First-principles data

When Sr3ZrHfTiO9 (space group Amm2) (at 12 GPa) is calculated with PET-OMat-S (machine-learned potential), the atomic volume is 12.8 Å³ per atom.

When CsSnClIBr (space group P4/mmm, No. 123) (-2.4% uniaxial strain along [100]) is calculated with PET-OMAD-S (machine-learned potential), the atomic volume is 38.3 Å³ per atom.

We ran GGA-PBE on Sc3CoC4 (space group Immm) (+1% biaxial strain in the (001) plane) and found that its atomic volume is 11.3 Å³ per atom. In the lab, unstrained Sc3CoC4 (Immm) shows a volume of 11.11 Å³/atom (293 K, diffraction).

We ran GGA-PBEsol on AgCuS (space group P4/nmm, No. 129) (+3.6% biaxial strain in the (100) plane) and found that its atomic volume is 15.6 Å³ per atom. In experiments on unstrained AgCuS (Pmc21), the volume is 17.58 Å³/atom (13 K, diffraction).

When InAlO3 (space group R32, No. 155) is calculated with GGA-PBE, the atomic volume is 10.9 Å³ per atom.

When CrZrCN (space group P4/mmm, No. 123) is calculated with MACE-MPA-0 (machine-learned potential), the atomic volume is 10.7 Å³ per atom.

We ran GGA-PBE on TiWO5 (space group I4mm) (at 20 GPa) and found that its atomic volume is 14.7 Å³ per atom.

We ran PET-OMat-S (machine-learned potential) on Ta3WO8 (space group Immm) (at 20 GPa) and found that its atomic volume is 11.3 Å³ per atom.